According to MACE-MPA-0 (machine-learned potential), HfSiC2 (space group P63mc, no. 186) (remark: doubtful: it relaxed to a cell whose proportions differ from the given one's by over 8%) has an atomic volume of 13 Å³/atom.
According to PET-OMAD-S (machine-learned potential), RuRh (space group C2, no. 5) (-1% equibiaxial strain in (010)) has a ΔE vs. the undeformed cell of 5.423 meV atom⁻¹ and a ⟨σ∥⟩ (tension positive) of -6.625 GPa.
At the PBEsol level, PtNiSi (space group Amm2, no. 38) shows a cell length a of 3.392 Å, a unit-cell parameter b of 11.04 Å, a length of lattice vector c of 6.175 Å, a volumetric mass density of 12.14 g/cc and an average nearest-neighbor distance of 2.334 Å.
At the PET-OMat-S (machine-learned potential) level, Cr3AgN (space group P-4m2) (remark: doubtful) shows a formation energy of 0.0 eV per atom.
At the LDA level, Mg2PbZnTe4 (space group R3m, no. 160) (with the lattice vectors of Mg2HgZnTe4) shows a computed bandgap energy of 1.0 eV.
According to vdW-DF-cx, zirconium monobromide (ZrBr) (space group R-3m, no. 166) ((0001) plane strained biaxially by +2.4%, remaining dimensions unchanged) has a computed bandgap energy of 0.0 eV.
At the HSE06@PBE level, InGa2Al3P6 (space group Cm) (+1.6% uniaxial strain along [001]) shows a computed lowest direct bandgap of 2.436 eV.
At the PBEsol level, thallium indium disulfide-III (space group P63/mmc, no. 194) (-1% equibiaxial strain in (11-20)) shows an atomic volume of 23 Å³/atom. When unstrained TlInS2 (P63/mmc) is measured, the volume is 23.63 Å³/atom (diffraction).